We ran PBE on ordered Ga0.4Al0.6As in R3m and found that its harmonic average of the effective mass of holes over crystal directions is 0.146 mₑ.
When AuCuAl2O4 in P-6m2 (at 9 GPa) is calculated with PBEsol, the V/N is 10.0 Å³ per atom.
We ran SCAN on ordered Ga0.5Al0.5Sb in C2/m ((001) plane strained biaxially by +2%) (remark: doubtful: the k-mesh, or the interpolation on it, may be too coarse) and found that its mean density of states in a window of roughly ±0.2 eV centred on EF is 0.361 states/eV per atom and its average vF is 9.443 10⁵ m/s.
In experiments on ZnSeO3 (Pbca), the volume is 13.40 Å³/atom (diffraction). When ZnSeO3 in Pbca is calculated with PBEsol, the V/N is 13.4 Å³ per atom.
We ran rigid-ion Morse (force field) on GeLi8O6 in P63cm and found that its compression modulus is 106 GPa.
When C7Ta4WZr2 in Cm is calculated with PET-MAD-S 1.6 (machine-learned potential), the V/N is 11.5 Å³ per atom.
When Mo5W3 in Im-3m is calculated with AM05 (remark: doubtful: it includes the strain energy of another functional's geometry), the ΔEf is 0.01 eV/atom.
We ran PET-OMat-S+D3(BJ) (machine-learned potential) on tetragonal ClOY in P4/nmm (remark: without LO-TO splitting) and found that its highest optical phonon frequency at Γ is 515 cm^-1.
When NaLiMg2F6 in Amm2 (+1% biaxial strain in the (100) plane) is calculated with HSE06@PBE, the theoretical lowest direct band-gap energy E_dir is 9.312 eV.
When ordered AlSe0.5S0.5 in R3m (pressure: 4.5 GPa) is calculated with HSE06, the theoretical VBM–CBM gap is 1.53 eV.
When ordered Sn0.5Ge0.5Se2 in P-3m1 ((0001) plane strained biaxially by -1%) is calculated with r²SCAN+D3(BJ), the a is 3.675 angstrom, the length of lattice vector c is 12.44 angstrom, the D_calc is 5.787 g/cm3, the avg. NN distance rNN is 2.626 angstrom, the shortest center-to-vertex distance in the Se coordination polyhedron is 2.581 angstrom and the longest Se–neighbour distance in the first coordination sphere is 2.672 angstrom.
We ran PBE+D3(BJ) on WPCl in P-6m2 (at 0.5 GPa) and found that its volumetric strain is -0.785 %.